With HSE12s, we obtain for Mn2CoNi4 [No. 44] a calculated band gap of 0.00 eV.
With r²SCAN, we obtain for ordered Mg0.5Cd0.5S0.875Se0.125 [No. 156] a calculated band gap of 2.27 eV.
With BEEF-vdW, we obtain for NbSe2 [No. 186] a calculated band gap of 0.00 eV. Experiment gives NbSe2 (2H, P63/mmc) a band gap of 0 eV (a metal, no gap).
Calculations on PtNi2Ga [No. 119] (P = 10 GPa) with MS1 yield a calculated band gap of 0.00 eV.
With MS-B86bl, we obtain for rock salt LaN (remark: doubtful: the gap is so narrow that the bands may be crossed or inverted) a calculated band gap of 0.09 eV.
With HSE06, we obtain for Cu2ZnSiS2Se2 [No. 42] (P = 12 GPa) a calculated band gap of 2.53 eV.
Calculations on Lu6UO12 [R-3] with r²SCAN yield a calculated band gap of 1.84 eV.
Calculations on Cd5Cu3 [No. 107] with r²SCAN yield a calculated band gap of 0.00 eV.
With vdW-DF-C09, we obtain for MgCd2Te3 [Cm] (Cm order) a calculated band gap of 1.16 eV.
With evGW0@r2SCAN, we obtain for coesite (SiO2) [C2/c] a calculated band gap of 9.21 eV. In experiments on SiO2 (phase not stated), the band gap is 8.8 eV (approximate value).
With PBEsol, we obtain for Ge8Si7C [No. 160] a calculated band gap of 0.00 eV.
With LDA, we obtain for CsTlSe [No. 129] a calculated band gap of 0.87 eV.
Calculations on LaBi2O4Cl [No. 123] (+1% biaxial strain in (001), no Poisson relaxation) with vdW-DF-C09 yield a calculated band gap of 1.02 eV. Measurements on unstrained LaBi2O4Cl (P21/c) find a band gap of 2.79 eV (powder, optical absorption edge).
Calculations on Na3AlF6 [No. 139] with rSCAN yield a calculated band gap of 6.01 eV.
With HSE06, we obtain for Mn5Fe [No. 8] (ε_biax = -1.6% in the (100) plane) a calculated band gap of 0.00 eV.
Calculations on Ca2PdAu3In2 [P3m1] (at 2 GPa) with LDA yield a calculated band gap of 0.00 eV.
Calculations on Au6Si2O7 [No. 12] with AM05 yield a calculated band gap of 0.00 eV.
With r²SCAN, we obtain for PbCd3SeTe3 [No. 25] (+1% biaxial strain in (001), no Poisson relaxation) a calculated band gap of 1.36 eV.
With LDA, we obtain for VWMoSe6 [No. 156] a calculated band gap of 0.00 eV.
With HSE06+D3(BJ), we obtain for C17H22B10 [No. 2] (P = 6 GPa) a calculated band gap of 2.24 eV.
Calculations on Y2HfO5 [No. 63] (ε_biax = +1.2% in the (001) plane) with r²SCAN yield a calculated band gap of 4.64 eV.
With HSE06, we obtain for BaSnZrTiO6 [P4mm] a calculated band gap of 2.34 eV.
Calculations on Rb2SnBr2I2 [I4/mmm] (on the lattice of Rb2GeBr2I2) with HSEsol yield a calculated band gap of 0.91 eV.
Calculations on Mg2AgAl [No. 194] with PBEsol yield a calculated band gap of 0.00 eV.